Computed values

rutile titanium dioxide in P42/mnm, No. 136; HSE06+D3; unit-cell parameter a 4.546 Å; unit cell dimension c 2.932 Å [lab value: a = 4.594, c = 2.959 Å (rutile)]
AlCl3 in C2/m; revPBE+D3; atomic volume 22.0 Å3/atom [lab value: volume = 22.09 Å³/atom (diffraction)]